[PBE] SrZnSeTe (space group #160): theoretical smallest valence-to-conduction band gap at the same k-point = 1.073 eV
[HSEsol] cubic diamond (carbon): theoretical smallest valence-to-conduction band gap at the same k-point = 6.944 eV [experiment: smallest direct gap = 7.35 eV (diamond)]
[PBE0] BN (space group F-43m), +2% biaxial strain in the (001) plane: theoretical smallest valence-to-conduction band gap at the same k-point = 10.76 eV [experiment: BN (hexagonal (h-BN), P63/mmc): smallest direct gap = 6.45 eV (film, doped, 300 K, photocurrent excitation spectroscopy)]
[HSE06@PBE] SbBO3 (space group #11): theoretical smallest valence-to-conduction band gap at the same k-point = 5.452 eV
[GW (G₀W₀@PBE)] ordered Hf0.5Zr0.5O2 (space group #115), (001) plane strained biaxially by +4.5%: theoretical smallest valence-to-conduction band gap at the same k-point = 4.925 eV
[HSE06@PBE] anatase hafnia, (001) plane strained biaxially by -1%: theoretical smallest valence-to-conduction band gap at the same k-point = 6.695 eV [experiment: unstrained HfO2 (monoclinic, P21/c): smallest direct gap = 5.61 eV (powder, 300 K, diffuse reflectance)]
[GW (G₀W₀@PBE)] Hf2PtNiGe2 (space group #115): theoretical smallest valence-to-conduction band gap at the same k-point = 1.085 eV
[LDA] BNO4 (space group #82): theoretical smallest valence-to-conduction band gap at the same k-point = 6.652 eV
[GLLB-SC] β-tridymite silicon dioxide, (0001) plane strained biaxially by -1.2%: theoretical smallest valence-to-conduction band gap at the same k-point = 10.05 eV [experiment: unstrained SiO2 (P42/mnm): optical gap = 8.75 eV (single crystal, 290 K, optical absorption threshold)]
[PBE] In2GeSiO7 (space group #8), -2% [100] uniaxial strain: theoretical smallest valence-to-conduction band gap at the same k-point = 2.637 eV
[GLLB-SC] HfSi2O6 (space group #21), at the lattice parameters of TiSi2O6: theoretical smallest valence-to-conduction band gap at the same k-point = 9.421 eV
[PBEsol] Cd2SeTe (space group P3m1): theoretical smallest valence-to-conduction band gap at the same k-point = 0.151 eV
[PBEsol] germania (GeO2) (space group #20), (001) plane strained biaxially by -1%: theoretical smallest valence-to-conduction band gap at the same k-point = 3.491 eV [experiment: unstrained GeO2 (rutile, P42/mnm): band gap = 4.68 eV]
[PBEsol] ScYGa2O6 (space group #155), pressure: 4.5 GPa: theoretical smallest valence-to-conduction band gap at the same k-point = 3.974 eV
[HSE06@PBE] SrZrO3 (space group P4/mbm): theoretical smallest valence-to-conduction band gap at the same k-point = 5.380 eV
[PBE0@PBE] Al2SeS (space group R3m): theoretical smallest valence-to-conduction band gap at the same k-point = 3.989 eV
[HSE06@PBE] Mg2ZnCl6 (space group #12), at the lattice parameters of Mg2CdCl6: theoretical smallest valence-to-conduction band gap at the same k-point = 5.694 eV
[HSE06@PBE] ordered In0.5Ga0.5S (space group #187): theoretical smallest valence-to-conduction band gap at the same k-point = 1.812 eV
[GW (G₀W₀@PBE)] KO3Br (space group R3m), -3% biaxial strain in the (0001) plane, other dimensions held: theoretical smallest valence-to-conduction band gap at the same k-point = 6.342 eV
[HSE06@PBE] InB5N6 (space group P-62m), at 2 GPa: theoretical smallest valence-to-conduction band gap at the same k-point = 3.372 eV
[HSE06@PBE] AlBN2, 2D slab: theoretical smallest valence-to-conduction band gap at the same k-point = 4.639 eV
[PBEsol] Y2GaAlN4 (space group #10): theoretical smallest valence-to-conduction band gap at the same k-point = 0.992 eV
[r2SCAN] Y2Ti2O5S2 (space group I4/mmm): theoretical smallest valence-to-conduction band gap at the same k-point = 1.180 eV [experiment: band gap = 1.9 eV (Ruddlesden-Popper type layered perovskite, tetragonal, powder, UV-vis diffuse reflectance spectroscopy)]
[r2SCAN+rVV10] HfSnS2Se2 (space group #156), +2% biaxial strain parallel to (0001), zero out-of-plane strain: theoretical smallest valence-to-conduction band gap at the same k-point = 1.254 eV